With r²SCAN+rVV10, we obtain for the Sc-Mg-Al compound Sc₂MgAl₅ (P4/mmm) a volume of 17.7 Å^3/atom.

Calculations on CaMg₂H₆ (calcium magnesium hydride) (P3̄1m) with HSE06 yield a formation energy per atom of -0.33 eV/atom.

With HSE06, we obtain for HgIBr (Cmc2₁) a computed Eg^dir of 2.90 eV. Measurements on HgIBr (alloy, Cmc21) find a band gap of 2.7 eV (approximate absorption edge from UV-vis diffuse reflectance).

With r2SCAN, we obtain for CuPt3BS5 (P2221) a formation energy per atom of -0.49 eV/atom.

Calculations on Mg₇SiN₆ (110) (Ibam) with r2SCAN yield a surface formation energy of 1.60 J m-2.

With BSE on r²SCAN, we obtain for CuNOF₄ (P1̄) a X-ray linear dichroism (XLD) at the oxygen K edge of 14.18 Mb and a Bethe-Salpeter exciton binding energy Eb of the first O 1s absorption peak of 4.3 eV.

Calculations on In₃S₄ (indium sulfide) (Fd3̄m) with r2SCAN yield a shear modulus of 12 GPa and an E of 33 GPa.

With r²SCAN+D4, we obtain for Li₂LuCu₂Te₄ (lithium lutetium copper telluride) (R3̄m) a magnetization M of 0.00 μB per atom.

With r2SCAN, we obtain for Zn3NF3 (Pm-3m) (temperature: 300) a LTC in the direction of easiest heat flow at 300 K from the phonon Boltzmann equation at the r2SCAN level of 5.76 W/(m K), a lattice contribution to the thermal conductivity at 300 K (directional average, single isotope per element, r2SCAN + BTE) of 5.81 W/(m K), a 4-phonon to total scattering rate ratio for heat-carrying modes (phonon BTE, r2SCAN, 300 K) of 17.1 %, a phonon mean free path at which the normalized cumulative κL reaches 0.5 (BTE with r2SCAN, T = 300 K) of 18.2 nm, a κ_lat along the a axis at 300 K from the phonon Boltzmann equation in r2SCAN of 5.76 W/(m K) and a lattice thermal conductivity along the b axis at 300 K (BTE, r2SCAN) of 5.76 W/(m K).

Calculations on MgCrVF₆ (magnesium chromium vanadium fluoride) (Pmn2₁) with r2SCAN yield a volume of 12.2 Å^3/atom.

With r²SCAN+rVV10, we obtain for BiSbTe₃ (R3m) a shear modulus of 19 GPa and an E of 47 GPa.

With r²SCAN+rVV10, we obtain for AlB2-type VB₂ (P6/mmm) a bulk modulus of 300 GPa. In experiments on it, the bulk modulus is 262 GPa (high-pressure X-ray diffraction).